Simulation summary

crystal; symmetry; case; functional; remark; result; experimental value
CaFe2PAs; I4mm, no. 107; V_As^{×} defect, 25-atom supercell, elemental reference states; SevenNet-0 (machine-learned potential); -; ΔEf 2.5 eV; -
SrNi2As2 (100); I4/mmm, no. 139; 8.3 Å thick; SevenNet-l3i5 (machine-learned potential); -; surface energy per unit area 0.7 J/m^2; -
Cs2SiAs2; Ibam, no. 72; -; PBE0@PBE; -; "theoretical largest eigenvalue gap in the neighborhood of the Fermi level 2.497 eV; theoretical HOMO-LUMO energy gap ΔEHL 2.497 eV"; -
GaAlN2; Cm, no. 8; -; r²SCAN+D3(BJ)-ATM; -; "theoretical largest eigenvalue gap in the neighborhood of the Fermi level 3.446 eV; theoretical HOMO-LUMO energy gap ΔEHL 3.446 eV"; -
ScAlN2; Pna21; (010) surface, 6.8 Å film; DFT-r2SCAN; -; conduction band minimum below the vacuum level 1.8 eV; -
Hf2TaNbWC5; Cm; -; DFT-r2SCAN; -; cell volume per atom 11 A^3/atom; -
Co2NiSi6 (11-20); P-3m1, no. 164; 7.5 Å thick; rev-vdW-DF2; -; average DOS within approximately ±0.2 eV of the Fermi level 0.531 states/eV per atom; -
Sc2In3AlN6; P3m1, no. 156; -; DFT-PBEsol; -; enthalpy of formation -0.8 eV atom⁻¹; -
W2Se3Te; Pmc21; sheet, 1 layer; PBE+D3(BJ); -; energy of cleavage 0.6 J/m^2; -
InBi; F-43m; -; DFT-PBE; -; "lattice parameter along the a axis 6.858 Å; theoretical density 6.669 g/cm3; ⟨dNN⟩ 2.970 Å; shortest interatomic distance d_min 2.970 Å"; -
HfZr3CN3; P3m1, no. 156; P_C defect, site fraction 1/4; DFT-r2SCAN; -; average DOS within approximately ±0.4 eV of the Fermi level 0.254 states/eV per atom; -
scheelite LuVO4 (001); -; 5.5 Å thick; DFT-PBE; -; conduction band minimum below the vacuum level 4.4 eV; -
BiSbTe3; -; Si_Sb defect in a sheet, +0.8% in-plane biaxial strain, 25% Si doping; DFT-HSE06; doubtful; "total spin moment ms of the cell 0.500 μB; largest local magnetic moment (spin contribution) 0.075 μB"; -
ferroelectric LiTaO3; R3c; (11-20) surface, 10.3 Å film; DFT-PBEsol; -; conduction band minimum below the vacuum level 3.3 eV; -
In2AlGaSb4; Pm; -; DFT-PBE; -; enthalpy of formation -0.1 eV atom⁻¹; -
Bi3SbS2Te4; Cm, no. 8; -; DFT (LDA); -; cell volume per atom 29 A^3/atom; -
AgAuF4; I4/mcm; -; HSE06@PBE; -; theoretical HOMO-LUMO energy gap ΔEHL 2.754 eV; -
Li2AuGe; F-43m, no. 216; V_Li^{×} defect (next to 4 Au and 4 Li), 32-atom supercell, elemental reference states; DFT-r2SCAN; -; ΔEf 1.3 eV; -
Sc4InN5 (110); C2/m, no. 12; 12.1 Å thick; revPBE; doubtful: it includes the strain energy of another functional's geometry; surface energy per unit area 2.4 J/m^2; -
InAlN2; Pna21; (010) surface, 6.6 Å film; PET-MAD-S 1.6 (machine-learned potential); -; surface energy per unit area 1.9 J/m^2; -
InNbP2Br2; Pm, no. 6; 2D form, thickness 1 layer; SevenNet-0+D3(BJ) (machine-learned potential); -; enthalpy of formation -0.4 eV atom⁻¹; -
Al2PAs (010); Cm, no. 8; 4.0 Å thick; DFT-PBEsol; doubtful: it includes the strain energy of another functional's geometry; surface energy per unit area 0.7 J/m^2; -
NiAsSe; P2_13, no. 198; -; DFT-PBE; -; lattice parameter along the a axis 5.879 Å; a = 5.845 Å
FeSi-type RuGe (001); -; 7.3 Å thick; DFT-HSE06; -; theoretical E_gap 0.0 eV; bulk RuGe (B20 cubic, P213): band gap 0.15 eV (ceramic, electrical resistivity)
HfZrCN (11-20); P3m1, no. 156; 6.4 Å thick; DFT-PBEsol; -; surface energy per unit area 3.1 J/m^2; -
Lu2Se3; Immm, no. 71; -; DFT-r2SCAN; -; "lattice parameter along the a axis 3.978 Å; b-axis lattice constant 5.556 Å; cell length c 12.37 Å; theoretical density 7.126 g/cm3; ⟨dNN⟩ 2.789 Å; shortest interatomic distance d_min 2.785 Å"; -
ZrMo2 Laves phase; -; Mo_Zr^{×} defect, 24-atom supercell; LAK; -; average DOS within approximately ±0.4 eV of the Fermi level 0.583 states/eV per atom; -
In2Ga3P5 (010); Cm, no. 8; 8.0 Å thick; HSE06@PBE; -; conduction band minimum below the vacuum level 3.7 eV; -
Co3Cu (111); Pm-3m, no. 221; 8.2 Å thick; MACE-MPA-0 (machine-learned potential); -; surface energy per unit area 1.8 J/m^2; -
BiOBr; Pnma, no. 62; -; DFT (LDA); -; electron band mass 0.57 m₀; -
YTaW4; F-43m, no. 216; Zr_Ta defect, site fraction 1/4; DFT-PBE; -; average DOS within approximately ±0.4 eV of the Fermi level 0.537 states/eV per atom; -
HgZnSeTe; R3m, no. 160; -; SevenNet-l3i5 (machine-learned potential); -; B0 41 GPa; -